First-principles data

Crystal  Symmetry  System  observed  Method  Remark  Result
MnFeCoNi  Pmmm, no. 47  -  -  WC  -  DOS within ~0.4 eV of E_F 1.256 states/eV per atom; largest atomic spin magnetic moment 2.461 μB
TiPtNiZn  I-4m2, no. 119  -  -  LAK  doubtful: it includes the strain energy of another functional's geometry  formation enthalpy -0.6 eV atom⁻¹
C6H12N2O4  P-1  at 1 GPa  C6H12N2O4 (P-1): a = 5.068, b = 5.592, c = 7.247 Å (single crystal, 120 K, single-crystal X-ray diffraction, on the paper's own axes)  HSE06+D3  -  unit-cell parameter a 4.928 Å; length of lattice vector b 5.512 Å; lattice constant c 7.114 Å; D_calc 1.572 g/cm³; ⟨d_NN⟩ 1.113 Å; minimum first-shell coordination distance d_min of N 1.028 Å
C18H10Cl2O2S2  P-1, no. 2  uniaxial strain ∥ [100]: -3.6%  -  r2SCAN+D3(BJ)  doubtful  CBM effective mass 7.87 m0